Simulation summary

Compound  Space group  Case  Functional  Remark  Result  experiment
CdMgSSe  P3m1  +1.5% uniaxial strain along [1-100]  PBE+D4  -  average electron effective mass 0.15 m0  -
Fe₄Se₃F₅  No. 63  -  PBE+U  not the ground state  DOS within ~0.4 eV of EF 0.222 states/eV per atom; spin polarization near EF 47.53 %; maximum spin magnetic moment on a single atom 3.588 Bohr magnetons  -
LuTe3  -  sheet  PBE  -  calculated E_gap 0.00 eV  -
MgZn₃O₄  No. 123  -  PBEsol  -  mass density 6.135 g/cm3; mean nearest-neighbour distance 2.120 angstrom; lattice parameter along the a axis 3.010 angstrom; unit-cell parameter c 8.498 angstrom; average nearest-neighbor distance at the 6-coordinate Mg site 2.123 angstrom  -
α-SnO  P4/nmm  -1.5% biaxial strain in the (001) plane  LDA  -  DOS at the Fermi level 0.027 states/eV per atom  -
CoNi₃GeSi₃  No. 6  +6.75% shear deformation between [100] and [010]  PBEsol  -  mean nearest-neighbour distance 2.256 angstrom; shortest Si–neighbor distance in the first coordination shell 2.242 angstrom; distance from silicon to the furthest atom in its first coordination sphere 2.704 angstrom  -
Ge₅Si₃  No. 156  -  GW (G0W0@PBE)  doubtful: the step to a band edge, which was taken from another method's bands, may not hold here  calculated smallest valence-to-conduction band gap at the same k-point 0.880 eV  -
MgZnO₂  No. 26  -  PBE  without LO-TO splitting  top zone-centre optical mode 531 cm^-1  -
RuCo3Si8  C2/m  -  GFN1-xTB (tight binding)  -  shear modulus (VRH average) 33.76 GPa; Young's modulus (Voigt–Reuss–Hill average) 94.70 GPa  -
Ti₃VSi₄  No. 47  -3% equibiaxial strain in (010)  PBE  -  distance from vanadium to the furthest atom in its first coordination sphere 2.847 angstrom; perpendicular strain ε⊥ along the (010) normal 3.048 %  -
LaCu₂  No. 191  under 6 GPa  LDA+SOC  -  calculated E_gap 0.00 eV  -
SiGe  Pm  -1% uniaxial strain along [001]  PBEsol  without LO-TO splitting  top zone-centre optical mode 477 cm^-1  Si0.5Ge0.5 (diamond-type random alloy, Fd-3m): highest zone-centre phonon 490 cm⁻¹ (film, 300 K, Raman scattering)
21R-silicon carbide  No. 160  +1% equibiaxial strain in (11-20)  GFN1-xTB (tight binding)  -  calculated E_gap 2.13 eV  unstrained SiC (21R, R3m): band gap 2.86 eV (exciton energy gap, at 4.2 or 6 K)
HfZrGeSiO₈  No. 82  -  PBE  -  atomic volume 10.3 Å3/atom  -
TiGeSi2O8  Immm  -2% biaxial strain in the (100) plane  LDA  -  mh* (harmonic average over directions) 1.348 m0  -
SnSiC₂  No. 186  -  LDA  -  average electron effective mass 0.36 m0  -
BaSrTa₂O₆  No. 123  -  MACE-MPA-0 (machine-learned potential)  -  shear modulus (VRH average) 71.32 GPa; Young's modulus (Voigt–Reuss–Hill average) 187.9 GPa; C11 321.2 GPa; C12 97.06 GPa; C13 95.61 GPa; C33 320.3 GPa  -
InTi₂S₄I  No. 123  -  r²SCAN  -  DOS within ~0.2 eV of EF 0.753 states/eV per atom  -
HfZrO4  Cmmm  +2% uniaxial strain along [100]  PBEsol  -  lattice parameter along the a axis 6.964 angstrom; length of lattice vector b 6.851 angstrom; unit-cell parameter c 3.199 angstrom; mass density 7.262 g/cm3; mean nearest-neighbour distance 2.090 angstrom; shortest Hf–neighbor distance in the first coordination shell 2.076 angstrom  -
Ca₅Fe₂As₆  No. 55  -  PBE  -  net magnetization 0.00 μ_B/atom  -
cubic SrTiO3  Pm-3m  at 3 GPa  PBE  -  shear modulus (VRH average) 114.0 GPa; Young's modulus (Voigt–Reuss–Hill average) 283.2 GPa; C11 337.9 GPa; C12 105.6 GPa; C44 112.6 GPa  SrTiO3 (Pm-3m) at ambient pressure: shear modulus 116.8 GPa, Young's modulus 285 GPa, C44 124 GPa (single crystal); SrTiO3 (cubic perovskite, Pm-3m) at ambient pressure: C11 316 GPa; SrTiO3 (cubic, Pm-3m) at ambient pressure: C12 105 GPa
Cd₂SeTe  No. 156  +2.25% biaxial (0001) strain at constant perpendicular cell length  HSE06@PBE  -  calculated E_gap 0.81 eV  -
CdHgZnSe₃  No. 44  -  PW91  doubtful: the gap is so narrow that the bands may be inverted  average electron effective mass 0.03 m0  -
Li₂Mn₃GaO₈  No. 166  under 4 GPa  PBEsol  -  net magnetization 0.57 μ_B/atom  -
2H-germanium  -  uniaxially strained by +0.8% along [11-20]  Tersoff (force field)  -  strain energy Es 0.678 meV per atom; uniaxial stress (tension positive) 1.173 GPa  -
TiMoN₂  No. 194  -  PBEsol  -  softest optical mode frequency at q = 0 (negative if unstable) 133.1 cm^-1  -
Na₆Cr₂O₇  No. 7  -  r²SCAN  -  net magnetization 0.27 μ_B/atom  -
lithium niobite (LiNbO₂)  -  +1% equibiaxial strain in (11-20)  GW (G0W0@PBE)  -  calculated smallest valence-to-conduction band gap at the same k-point 2.340 eV  -
CdZn₃Te₄  No. 8  -  WC  -  calculated smallest valence-to-conduction band gap at the same k-point 1.008 eV  -
TaWC₂  No. 123  +0.75% equibiaxial strain in (001)  PET-OMAD-S (machine-learned potential)  without LO-TO splitting  top zone-centre optical mode 627 cm^-1  -
TaSi₅Ge₆  No. 25  -  PET-OMAD-S (machine-learned potential)  -  enthalpy of formation 0.25 eV/atom  -
In3AlGa2Sb6  P31m  -  PET-OMat-S (machine-learned potential)  -  shear modulus (VRH average) 21.28 GPa; Young's modulus (Voigt–Reuss–Hill average) 54.20 GPa; C11 70.05 GPa; C12 28.70 GPa; C13 19.60 GPa; C33 82.69 GPa  -